Computed values

At the PET-MAD-S 1.6 (machine-learned potential) level, ordered In0.75Al0.25N (space group R3m) shows a volume per atom of 14 Å3/atom.
At the r2SCAN meta-GGA level, Ru2NiAl3 intermetallic (space group P-3m1) (at 2.5 GPa) shows a volume per atom of 13 Å3/atom.
At the HSE06 hybrid DFT level, Cu2IrZn intermetallic (space group P4/mmm) shows a volume per atom of 13 Å3/atom.
At the vdW-DF2 level, titanium tungsten silicide (TiWSi) (space group I4mm) shows a volume per atom of 16 Å3/atom.
According to rMS-RPBEl, molybdenum monoarsenide (MoAs) (space group P-6m2) (-1% uniaxial strain along [0001]) has a volume per atom of 16 Å3/atom.
According to DFT (PBEsol), Ga5AlN2P4 (space group P3m1) (+0.8% biaxial strain in the (11-20) plane) has a volume per atom of 17 Å3/atom.
At the WC level, calcium mercury oxide (Ca2HgO3) (space group R-3m) shows a volume per atom of 16 Å3/atom.
At the HSE06 hybrid DFT level, vanadium tantalum niobium carbide (VTa4NbC6) (space group P-3m1) shows a volume per atom of 11 Å3/atom.
At the OFR2 level, Ta2Al3Pb intermetallic (space group Fmmm) shows a volume per atom of 22 Å3/atom.
At the r2SCAN meta-GGA level, FSTb (space group P4/nmm) shows a volume per atom of 17 Å3/atom. When it is measured, the volume is 16.55 Å³/atom (diffraction).
According to DFT (PBEsol), cobalt aluminum indium germanide (Co4AlIn2Ge) (space group Pmmm) (+1.5% biaxial strain in the (001) plane) has a volume per atom of 13 Å3/atom.
At the DFT (PBEsol) level, calcium gold phosphide (Ca2AuP) (space group R3m) shows a volume per atom of 26 Å3/atom.